Q: What does DD-RSH-CAM give for a neutral oxygen monovacancy (2-fold site) in CsPO3 (Pnma, #62) (40-atom cell)?
A: The theoretical largest spacing between adjacent energy levels near the Fermi level is 9.085 eV and the theoretical energy separation between the highest filled and lowest empty states is 9.085 eV.

Q: What does HSE06 hybrid DFT give for neutral aluminum on the tungsten site in Al2MnWO8 (Cmmm, #65) (48-atom cell)?
A: The theoretical largest spacing between adjacent energy levels near the Fermi level is 0.777 eV, the theoretical energy separation between the highest filled and lowest empty states is 0.000 eV, the total magnetization of the cell is 9 μB and the largest local spin magnetic moment μ_spin is 2.925 μB.

Task: estimate the HSE06+D3(BJ) result for Sn substituting for Sb (site 2 of 2) in GeSbF5 (P1) (1 in 4).
Answer: theoretical largest spacing between adjacent energy levels near the Fermi level 2.704 eV, theoretical energy separation between the highest filled and lowest empty states 1.601 eV, total magnetization of the cell 1 μB and largest local spin magnetic moment μ_spin 0.250 μB

Task: estimate the MS1 result for a neutral native zinc interstitial in Zn6SSe2Te3 (P3m1, #156) (36-atom cell).
Answer: theoretical largest spacing between adjacent energy levels near the Fermi level 0.944 eV and theoretical energy separation between the highest filled and lowest empty states 0.944 eV

Task: estimate the DD-RSH-CAM result for indium replacing cadmium (site 3 of 3) in CdI2 (P-3m1, #164) (1 in 12) (remark: doubtful: the run may have ended in a false, metastable or unconverged electronic or spin state).
Answer: theoretical largest spacing between adjacent energy levels near the Fermi level 1.761 eV, theoretical energy separation between the highest filled and lowest empty states 0.000 eV, total magnetization of the cell 0.500 μB and largest local spin magnetic moment μ_spin 0.183 μB
As measured, CdI2 (4-layer polytype, P-3m1) has a band gap of 2.93 eV (film, 250 nm, 295 K, optical absorption).

Task: estimate the HSE06 hybrid DFT result for GaAlB2N4 (P3m1, #156).
Answer: theoretical largest spacing between adjacent energy levels near the Fermi level 4.316 eV and theoretical energy separation between the highest filled and lowest empty states 4.316 eV

Task: estimate the CAM-B3LYP result for bismuth replacing phosphorus in GaBP2 (P-4m2, #115) (1 in 16).
Answer: theoretical largest spacing between adjacent energy levels near the Fermi level 3.468 eV and theoretical energy separation between the highest filled and lowest empty states 3.468 eV

Task: estimate the r²SCAN0 result for sulfur replacing tellurium (site 7 of 7) in Bi3Sb3Se2Te7 (P3m1, #156) (1 in 21).
Answer: theoretical largest spacing between adjacent energy levels near the Fermi level 1.331 eV and theoretical energy separation between the highest filled and lowest empty states 1.331 eV

Task: estimate the DD-r²SCANH result for selenium replacing molybdenum (site 2 of 2) in β′-MoO3 (1 in 8).
Answer: theoretical largest spacing between adjacent energy levels near the Fermi level 3.638 eV and theoretical energy separation between the highest filled and lowest empty states 3.638 eV
In the lab, undoped MoO3 (Pnma) shows an optical gap of 3.05 eV (direct edge, optical spectra).

Task: estimate the DFT (PBEsol) result for MgZnO2 (P4/nmm, #129).
Answer: theoretical largest spacing between adjacent energy levels near the Fermi level 1.980 eV and theoretical energy separation between the highest filled and lowest empty states 1.980 eV
In experiments on Mg0.5Zn0.5O (alloy), the band gap is 4.5 eV (film).

Task: estimate the revTPSS result for stannite-type Ag2ZnSnS4.
Answer: theoretical largest spacing between adjacent energy levels near the Fermi level 0.417 eV and theoretical energy separation between the highest filled and lowest empty states 0.417 eV

Task: estimate the DSH result for N substituting for O (3-fold site) in BaZnO2 (Pnma) (1 in 16) (remark: doubtful).
Answer: theoretical largest spacing between adjacent energy levels near the Fermi level 3.462 eV